Compound  Symmetry  Case  Method  Computed smallest direct gap [eV]  expt.
tantala  I4/mmm  at 2.5 GPa  HSE06@PBE  3.503  Ta2O5 (Amm2) at ambient pressure: band gap 4.0 eV (powder, diffuse reflectance)
tungsten disulfide  -  nanosheet, +1.5% biaxial strain in its plane  DFT-HSE06  2.284  -
rutile hafnia  P42/mnm  -  DFT (LDA)  3.904  HfO2 (phase not stated): smallest direct gap 5.9 eV
SnBiSbTe4  -  sheet, +1.5% biaxial strain in its plane  PBE0@PBE  1.599  -
magnesium tin nitride  R3m  -  PBEsol0  1.201  MgSnN2 (alloy, Fm-3m): band gap 2.3 eV
GaAl2Sb3  I-4m2  -1% uniaxial strain along [001]  PBE0  1.970  -
WMo3S8  Imm2  +5.4% shear strain between [100] and [001]  PBE+D3(BJ)  1.491  -
Cu2ZnSnS4  Pmn21  -  HSEsol  1.180  -
aluminum telluride  R3  +3% shear strain between [1-100] and [0001]  HSE06@PBE  1.302  unstrained Al2Te3 (wurtzite, P63mc): optical gap 2.2 eV (300 K)
Ge3N8Si3  R3  -3% biaxial strain in the (0001) plane  PBE0@PBE  5.744  -
O9Pb3Ti2Zr  Pmm2  +2% biaxial strain in the (001) plane, other dimensions held  HSEsol  3.558  -
Cd4SSe3  P-43m  -  PBEsol0  2.129  -
Mo4SSe7  Pm  -  DFT (LDA)  1.017  -
GaIn3Sb4  Amm2  +3.6% uniaxial strain along [010]  PBE0  0.755  -
layered hexagonal scandium nitride  -  -  r2SCAN0  3.313  ScN (rock-salt, Fm-3m): smallest direct gap 2.1 eV
calcium hafnate  Pm-3m  on the lattice of CaTiO3  HSEsol  5.519  -